DFT results

monoclinic IrIn₂ [C2/m, monoclinic], +1.5% isotropic strain within the (001) plane by r²SCAN (remark: without LO-TO splitting) → highest phonon wavenumber at q = 0 (without LO–TO splitting) 179 cm-1
Rb2TiCl4Br2 [I4/mmm] by DFT-LDA → calculated E_g (direct) 1.583 eV
orthorhombic Sn₃Si₂Ge [Imm2, orthorhombic], -1% isotropic strain within the (001) plane by r²SCAN → strain energy per atom 1.897 meV/atom, half-trace of the in-plane stress tensor (compression negative) -1.118 GPa
Y2Ag2Ga [Cmmm] by GGA-PBEsol → B_0 73 GPa
hexagonal Co₃Si [P6₃/mmc, hexagonal], +1% isotropic strain within the (10-10) plane by r²SCAN → c-axis length 3.948 Å, D_calc 8.290 g/cm³, mean NN distance 2.427 Å, minimum distance from Co to its nearest neighbors 2.426 Å, longest Co bond length in the first coordination shell 2.472 Å, ε_zz (z normal to the (10-10) plane) -0.677 % [experimental value: unstrained Co3Si (P63/mmc): a = 4.98, c = 4.07 Å (powder)]
L12 FePd₃ [Pm-3m, cubic], at 2.5 GPa by HSE → calculated band-gap energy 0.00 eV [experimental value: FePd3 (Pm-3m) at ambient pressure: band gap 0 eV (a metal, no gap)]
monoclinic Zn₆S₅Te [Cm, monoclinic], under uniaxial strain of +2% in the [010] direction by HSE (remark: without LO-TO splitting) → highest phonon wavenumber at q = 0 (without LO–TO splitting) 332 cm-1
HfRuCoAl [F-43m] by DFT-LDA → calculated band-gap energy 0.00 eV
tetragonal Ti₆Ga₂C [P4/mmm, tetragonal], under uniaxial strain of -1% in the [001] direction by GGA-PBEsol (remark: without LO-TO splitting) → highest phonon wavenumber at q = 0 (without LO–TO splitting) 716 cm-1
orthorhombic TaRh₂ [Cmmm, orthorhombic] by HSE (remark: without LO-TO splitting) → highest phonon wavenumber at q = 0 (without LO–TO splitting) 246 cm-1
tetragonal RuNiCu [P4mm, tetragonal] by AM05 → density of electronic states g(E) within roughly 0.2 eV on either side of the Fermi level 1.241 states/eV per atom, spin polarization near E_F -5.88 %, maximum site-projected spin moment 0.325 μB
Ti6SiSn2 [P-62m] by r²SCAN → electron-phonon resistivity at 300 K 39.8 μΩ-cm